Calculated properties

r2SCAN+rVV10 run on CaAg₂(O₂)Br₂ (C2/m, #12) finished: theoretical density = 5.53 g/cm³, decomposition energy (negative if stable) = 139 meV/atom, atomization energy per atom = 3.52 eV per atom
vdW-DF3-opt2 run on lithium nitride (LiN₂) (R3̄m, #166) finished: cell volume per atom = 9 A^3/atom
r2SCAN+rVV10 run on ordered Cs₀.₅K₀.₅I (P4/mmm, #123) finished: B0 = 12 GPa
r2SCAN+rVV10 run on intermetallic Hf₅AuBi₂ (Pnma, #62) finished: cell volume per atom = 22 A^3/atom
HSE06 run on Mg₃Be₂N₃F (P2₁/m, #11) finished: εs = 15
r2SCAN+U, quasi-harmonic to first order run on Pt2TiO6 (Pbcn) finished: directionally averaged coefficient of linear thermal expansion αL at 300 K from r2SCAN+U = 4.9 ppm/K, mean linear thermal expansion coefficient from 300 to 1000 K calculated with r2SCAN+U = 6.3 ppm/K, average Grüneisen parameter at 300 K (r2SCAN+U) = 1.21, product of volumetric thermal expansion coefficient and isothermal bulk modulus at 300 K (r2SCAN+U) = 3.35 MPa/K
phonons at Γ and the response to a field (r2SCAN) run on LiTl₂ZnScTe₄ (R3m, #160), temperature: 600, bands: hse06, carriers: holes, doping: 19 finished: DC dielectric constant specified in the AMSET settings = 21.8, effective polar-optical-phonon (POP) energy = 16 meV
r2SCAN run on intermetallic YTaPt₂Sn₂(001) (I4̄2d, #122) finished: surface energy γ = 1.8 J m-2
G0W0@r2SCAN run on molybdenum oxide (MoO₃) (P6₃/m, #176), start: r²SCAN finished: minimum direct G0W0 band gap (r2SCAN starting point) = 5.14 eV, smallest vertical gap minus band gap by single-shot GW on r2SCAN orbitals = 0.11 eV; vs expt.: MoO3 (orthorhombic alpha-MoO3, Pnma): smallest direct gap 3.2 eV (nanostructure, diffuse reflectance spectroscopy)
HSE06 run on zinc platinum oxide (ZnPt₂O₅) (C2/m, #12) finished: magnetization M = 0.0 μB per atom
HSE06 run on Pd₃P₄S₂ (Pbca, #61) finished: calculated electronic band gap = 1.5 eV
r2SCAN run on ScCd2 (P6222), (11-20) surface finished: work function Φ = 3.9 eV